Computed values

[PET-OMat-S (machine-learned potential)] AlRh2Ti (P4/mmm, No. 123): lowest optical phonon at the zone centre (negative if imaginary) = 125.1 cm⁻¹
[DFT-PBEsol] CsCl-type FeCo, +1.5% biaxial strain in the (110) plane: volume = 11.2 Å³/atom; vs measured: unstrained FeCo (Pm-3m): volume = 11.66 Å³/atom (diffraction)
[DFT-r2SCAN] La4O3 (I4/mmm, No. 139): density of states within about 0.2 eV of the Fermi level = 0.648 states/eV per atom
[DFT-PBE] SrHoNi4C7 (P63mc): volume = 11.8 Å³/atom